Calculated properties

PtSiTi in Pnma, No. 62 by PET-OMAD-S (machine-learned potential) -> arithmetic mean of the Voigt and Reuss shear moduli 89.66 GPa, modulus of elasticity (Hill average) 231.9 GPa, Poisson's ratio (Hill) 0.293, polycrystalline P-wave velocity 5.450 km/s, polycrystalline shear wave velocity 2.947 km/s, Debye temperature derived from elastic moduli 401.3 K
ordered Hf$_{0.25}$Zr$_{0.25}$Ti$_{0.5}$NiGe in Pm, No. 6, +3.38% shear, axes [010] and [001] by r2SCAN+rVV10 -> calculated smallest direct gap 0.632 eV
Bi4Sb2S3 in P-3m1 by PET-OMAD-S+D3(BJ) (machine-learned potential) -> volume per atom 26.2 Å3/atom
Hf$_{2}$N$_{3}$Y in P$\bar{3}$m1, No. 164, [0001] axis strained uniaxially by -2% by WC -> DOS within ~0.2 eV of E$_{F}$ 0.253 states/eV per atom
Cr$_{2}$Ti in Fd$\bar{3}$m, No. 227 by HSE12 -> minimum optical phonon frequency ω$_{min}$ at the Γ point (imaginary modes negative) 247.3 1/cm
L12 PdCu3 in Pm-3m, at 4.5 GPa by r2SCAN-L -> volume per atom 12.3 Å3/atom; vs lab value: PdCu3 (Pm-3m) at ambient pressure: volume = 12.56 Å³/atom (diffraction)
ordered RuAl$_{0.75}$Ga$_{0.25}$ in Im$\bar{3}$m, No. 229 by DFT (LDA) -> DOS within ~0.4 eV of E$_{F}$ 0.756 states/eV per atom, arithmetic mean of the Voigt and Reuss shear moduli 116.0 GPa, modulus of elasticity (Hill average) 299.0 GPa, max. Γ phonon freq. (computed cell) 363.2 1/cm, energy of mixing ΔE$_{mix}$ (reference states: RuAl and RuGa, both in space group Pm$\bar{3}$m) -3.755 meV per atom, Poisson's ratio (Hill) 0.289
TeZn in F$\bar{4}$3m, No. 216, -1.5% (001) biaxial strain, out-of-plane dimension fixed by DFT-r2SCAN -> strain energy per atom 4.603 meV per atom, avg. in-plane stress (+ = tension) -1.779 GPa
La$_{2}$O$_{2}$Se in P$\bar{3}$m1, No. 164 by HSEsol -> calculated smallest direct gap 3.533 eV
Mo$_{3}$S$_{7}$SnTe in P3m1, No. 156 by rVV10 -> C33 55.50 GPa, C44 6.28 GPa, Poisson's ratio (Hill) 0.297
AgF$_{6}$GaSn in P312, No. 149, (11$\bar{2}$0)-plane biaxial strain: -1% by DFT (LDA) -> volume per atom 14.4 Å3/atom
Mg$_{6}$SeTe$_{5}$ in R3, No. 146, (10$\bar{1}$0)-plane biaxial strain: +3% by DFT-HSE06 -> calculated energy gap 2.79 eV
H$_{6}$RuSrZn in R3m, No. 160, using the SrRuCdH$_{6}$ cell parameters by PBE0 -> calculated smallest direct gap 4.320 eV
C$_{4}$Ti$_{3}$W in Pmm2, No. 25 by r2SCAN+SOC -> formation enthalpy -0.23 eV atom⁻¹
CScSnZr in P6$_{3}$mc, No. 186 by DFT-PBEsol -> DOS within ~0.2 eV of E$_{F}$ 0.268 states/eV per atom, arithmetic mean of the Voigt and Reuss shear moduli 81.87 GPa, modulus of elasticity (Hill average) 199.8 GPa, C11 239.7 GPa, C12 64.86 GPa, C13 59.68 GPa
Cd2Mg4SOTe4 in C2 by mBJ -> calculated smallest direct gap 1.942 eV
CGaNb$_{2}$ in R3m, No. 160 by DFT-HSE06 (remark: without LO-TO splitting) -> ω$_{max}$(Γ) 657 1/cm
ordered CaHgSi$_{0.5}$Ge$_{0.5}$ in P$\bar{6}$m2, No. 187 by PET-OMAD-S (machine-learned potential) -> volume per atom 22.9 Å3/atom
Ga$_{2}$IrLaRu in I$\bar{4}$m2, No. 119 by DFT-PBEsol -> C33 176.9 GPa, C44 31.92 GPa, direction-averaged Drude plasma frequency 2.902 eV, in-plane Drude plasma frequency 2.785 eV, ω$_{p}$ ∥ c 3.123 eV, direction-averaged ρλ 23.74 10⁻¹⁶ Ω m²
Li2AgZn in P4/mmm, at 6 GPa by vdW-DF2 (remark: doubtful: it relaxed to a cell whose proportions differ from the given one's by over 8%; without LO-TO splitting) -> ω$_{max}$(Γ) 388 1/cm
cubic CZr, (110)-plane biaxial strain: -1.5% by DFT-HSE06 (remark: without LO-TO splitting) -> ω$_{max}$(Γ) 454 1/cm; vs lab value: unstrained CZr (Fm-3m): zone-centre TO phonon = 13 THz (zone-centre optical mode, TO and LO not distinguished)
SeZr in P4/nmm, No. 129 by optB88-vdW -> DOS within ~0.4 eV of E$_{F}$ 0.619 states/eV per atom
Hg$_{2}$PbTe$_{4}$Zn in P3m1, No. 156 by DFT-PBEsol -> volume per atom 35.1 Å3/atom
NaBZrO4 in I-4 by HISS -> calculated energy gap 6.71 eV